Calculated properties

| formula | symmetry | case | theory | remark | result | expt. |
|---|---|---|---|---|---|---|
| MgHg3S4 | R3m, No. 160 | uniaxial strain ε = +1% along [1-100] | MACE-MPA-0 (machine-learned potential) | - | E_strained − E_unstrained 0.364 meV/atom; uniaxial tensile stress (negative in compression) 0.454 GPa | - |
| Rb2InH5 | P4/mmm, No. 123 | - | PET-OMAD-S (machine-learned potential) | - | compression modulus 15 GPa | - |
| HgPbSe | P3m1, No. 156 | - | RPA@r2SCAN | doubtful: it includes the strain energy of another functional's geometry | ΔEf -0.27 eV atom⁻¹ | - |
| Cu2CrSiSe4 | Pmn21, No. 31 | - | hybrid DFT (HSE06) | - | maximum spin magnetic moment on a single atom 3.650 Bohr magnetons | - |
| FeS | P63/mmc, No. 194 | - | DFT (PBEsol) | - | single-crystal elastic constant C33 389.9 GPa; single-crystal elastic constant C44 109.1 GPa; Poisson's ratio (Voigt–Reuss–Hill average) 0.291; speed of sound (longitudinal, polycrystalline) 7.342 km/s; transverse elastic wave velocity in the polycrystal 3.983 km/s; ΘD (elastic) 583.0 K | FeS (tetragonal anti-PbO type, P4/nmm): Debye temperature 257 K (single crystal, calorimetric, relaxation calorimetry) |
| MnFe4Pt3Ni4 | Pmmm | - | DFT (PBEsol) | - | compression modulus 204 GPa | - |
| V2Fe | I4/mmm | - | DFT (PBEsol) | - | lowest zone-centre optic mode frequency (negative when imaginary) 201.3 1/cm | - |
| InB3N2Sb2 | Pmm2 | - | hybrid DFT (HSE06) | - | calculated band-gap energy 0.00 eV | - |
| SbGaO2Se | P4mm, No. 99 | - | rMGGAC | - | effective mass of electrons 0.33 m₀ | - |
| Ba2SrCaS4 | P2/m, No. 10 | - | SCAN+rVV10 | - | harmonic mean of the directional hole effective masses 0.624 m₀ | - |
| Mg3Ni2PdGa3 | P-6, No. 174 | uniaxial strain ε = -1% along [11-20] | DFT (PBEsol) | - | average volume per atom 14.8 Å³/atom | - |
| BaMg2Si2O7 | C2/c, No. 15 | uniaxial strain ε = +2% along [100] | DFT (PBEsol) | without LO-TO splitting | highest phonon wavenumber at q = 0 (without LO–TO splitting) 1012 1/cm | - |
| SiSe2 | Pa-3, No. 205 | - | r2SCAN+rVV10 | - | D(E) averaged from about 0.4 eV below to about 0.4 eV above EF 0.345 states/eV per atom | - |
| NbW5Mo2 | I4/mmm, No. 139 | - | DFT (r2SCAN) | - | average volume per atom 16.0 Å³/atom | - |
| Co3PtCu4 | P2/m, No. 10 | biaxially strained by +1.6% in the (001) plane | OFR2 | - | D(E) averaged from about 0.2 eV below to about 0.2 eV above EF 0.835 states/eV per atom; spin polarization near the Fermi level -61.75 %; maximum spin magnetic moment on a single atom 1.814 Bohr magnetons | - |
| CdHgSSe | P3m1, No. 156 | - | DFT (PBEsol) | without LO-TO splitting | highest phonon wavenumber at q = 0 (without LO–TO splitting) 256 1/cm | - |
| paramontroseite VO2 | - | uniaxial strain ε = -2% along [001] | DFT (PBEsol) | - | D(E) averaged from about 0.4 eV below to about 0.4 eV above EF 0.512 states/eV per atom; spin polarization near the Fermi level 85.12 %; maximum spin magnetic moment on a single atom 0.771 Bohr magnetons; E_strained − E_unstrained 1.037 meV/atom; uniaxial tensile stress (negative in compression) -1.520 GPa | - |
| Pb2ZrO2Se2 | I4/mmm | +3% uniaxial strain along [110] | r2SCAN+SOC | - | average volume per atom 20.8 Å³/atom | - |
| C8H6I4 | P-1, No. 2 | P = 1.5 GPa | HSE06+D3(BJ) | - | calculated minimum direct band gap 3.394 eV; harmonic mean of the directional hole effective masses 0.881 m₀ | - |
| Sc3ZnC | Cmcm, No. 63 | - | DFT (PBEsol) | without LO-TO splitting | highest phonon wavenumber at q = 0 (without LO–TO splitting) 486 1/cm | - |
| Ag5Cu3 | P2/m | - | HSE03 | - | D(E) averaged from about 0.2 eV below to about 0.2 eV above EF 0.235 states/eV per atom | - |
| C2H18CdN2O12S2 | P-1, No. 2 | - | r2SCAN+D3(BJ) | - | effective mass of electrons 0.83 m₀ | - |
| MoPO5 | C2/c | at 2 GPa | N12 | - | total magnetic moment per atom 0.14 μB/atom | - |
| MgZn6Te7 | R3m, No. 160 | biaxially strained by +2.25% in the (11-20) plane | DFT (PBEsol) | - | effective mass of electrons 0.08 m₀ | - |